crystal  space group  case  method  remark  result  lab value
Y2RuAgC  No. 123  S replacing C (S_C), 1 out of 6  SOGGA11  -  density of states N(E) averaged over approximately EF ± 0.4 eV 0.432 states/eV per atom  -
Mg5PdCu4  No. 123  -  PET-OMat-S (machine-learned potential)  -  K0 71 GPa  -
(010) CdHg2S2Se surface  No. 36  7.3-Å-thick slab  DFT (r2SCAN)  -  ionization potential 5.86 eV  -
TaW5Mo6  Immm  (001) surface, 6.7 Å film  DFT (PBEsol)  -  surface energy σ 3.46 J/m2  -
(110) CaScZnGa surface  No. 216  12.2-Å-thick slab  r²SCAN+SOC  doubtful: it includes the strain energy of another functional's geometry  surface energy σ 0.91 J/m2  -
RhPtGe  No. 216  -  DFT (PBEsol)  -  E_form -0.47 eV per atom  -
(110) FeRh2Al3 surface  No. 123  4.1-Å-thick slab  hybrid DFT (HSE06)  -  density of states N(E) averaged over approximately EF ± 0.2 eV 0.340 states/eV per atom; spin polarisation in the vicinity of the Fermi level 8.36 %; maximum local spin moment 2.816 μB  -
AgAuIn4  No. 97  -  WC  -  calculated energy band gap 0.00 eV  -
Bi3SbS2Se4  No. 6  -  PET-OMat-S+D3(BJ) (machine-learned potential)  -  E_form -0.38 eV per atom  -
CsRbK2Na4Se4  I4mm  -  vdW-DF3-opt2  -  V/N 30.2 Å³ per atom  -
monoclinic gallium sesquisulfide  -  -  DFT (r2SCAN)  -  V/N 21.9 Å³ per atom  volume 21.34 Å³/atom (294 K, diffraction)
damiaoite (PtIn2)  -  Si replacing In (Si_In), 1 out of 16  BLYP  -  density of states N(E) averaged over approximately EF ± 0.4 eV 0.420 states/eV per atom  -
1T-platinum diselenide  -  Ti replacing Pt (Ti_Pt), 1 out of 9  r²SCAN+rVV10  doubtful: it includes the strain energy of another functional's geometry  ΔE_sub -1.91 eV  -
AgHg2I5  P1  neutral Hg-on-Ag antisite, 32-atom cell, from the pure elements  hybrid DFT (HSE06)  doubtful: it includes the strain energy of another functional's geometry  formation enthalpy 1.27 eV  -
Y3CuAl5  -  (10-10)-oriented film, approximately 12 Å thick, indexed in the unit cell of the ordered structure  hybrid DFT (HSE06)  -  vacuum work function 3.43 eV  -
BaRu2O8  No. 12  -  hybrid DFT (HSE06)  -  magnetic moment 0.18 μB/atom  -